DFT results

We ran MACE-MPA-0 (machine-learned potential) on Ca4IrRh3Ag2 (Cm) and found that its enthalpy of formation is -0.3 eV per atom.
When AgCuIn2Se4 (I-42m, #121) is calculated with PBEsol, the Hill-averaged shear modulus GH is 18.20 GPa, the Hill Young's modulus EH is 49.50 GPa, the second-order elastic constant C11 is 73.89 GPa, the second-order elastic constant C12 is 52.91 GPa, the second-order elastic constant C13 is 51.35 GPa and the second-order elastic constant C33 is 71.81 GPa.
When rutile SnO2 is calculated with r²SCAN, the frequency of the highest optical mode at Γ in the computed cell is 763.6 cm⁻¹.
When V2SiMoC4 (P3m1, #156) (biaxial ε∥ = -1.5%, (0001) plane) is calculated with BLYP, the density of states N(E) averaged over approximately EF ± 0.2 eV is 0.592 states/eV per atom, the strain energy is 4.581 meV per atom and the mean in-plane normal stress in the tension-positive convention is -3.928 GPa.
When TiPtNiZn (I-4m2) is calculated with vdW-DF-cx, the enthalpy of formation is -0.7 eV per atom.
We ran HSE06 on cubic antiperovskite Ni3InC and found that its lowest zone-center optical phonon frequency (negative if imaginary) is 147.8 cm⁻¹.
We ran PBEsol on Pt3Au2 (P-3m1) and found that its atomic volume is 16 Å3/atom.
When TiGeO4 (Cmmm, #65) (pressurized to 10 GPa) is calculated with SCAN+rVV10, the atomic volume is 9 Å3/atom.
We ran GFN1-xTB (tight binding) on ZrMoS4 (Pm) (+3% biaxial strain in the (001) plane) (remark: doubtful: it relaxed to a cell whose proportions differ from the given one's by over 8%) and found that its density of states N(E) averaged over approximately EF ± 0.2 eV is 0.541 states/eV per atom, its strain energy is 17.59 meV per atom and its mean in-plane normal stress in the tension-positive convention is 4.595 GPa.
When Zr2PtNiGe2 (P-4m2) is calculated with PET-OMat-S (machine-learned potential), the second-order elastic constant C44 is 76.17 GPa, the Poisson's ratio (Voigt–Reuss–Hill average) is 0.288, the longitudinal sound velocity vl (polycrystalline) is 5.158 km/s, the transverse sound velocity vt of the polycrystalline aggregate is 2.815 km/s and the elastic Debye temperature θD is 353.6 K.
We ran vdW-DF3-opt1 on ordered ZnS0.5Se0.25Te0.25 (Pm, #6) and found that its enthalpy of formation is -0.7 eV per atom.
When Gd3As2Bi (P-3m1, #164) is calculated with PBEsol, the computed energy gap is 0.0 eV.
We ran AM05 on TiSi3C4 (R3m, #160) (pressurized to 16 GPa) and found that its computed direct gap Eg,dir is 1.540 eV.
Measurements on unstrained ZrSe2 (P-3m1) find a smallest direct gap of 1.61 eV. When ZrSe2 (R-3m, #166) (biaxial ε∥ = +1.5%, (0001) plane) is calculated with HSEsol, the computed direct gap Eg,dir is 1.835 eV.
When LiBaAlSb2 (I-4m2, #119) is calculated with PET-OMat-S (machine-learned potential), the bulk modulus is 36 GPa.
When RuPt3 (I4/mmm) (on the lattice of RuIr3) is calculated with optPBE-vdW, the density of states N(E) averaged over approximately EF ± 0.2 eV is 1.313 states/eV per atom and the mean Fermi velocity ⟨vF⟩ is 3.668 10⁵ m/s.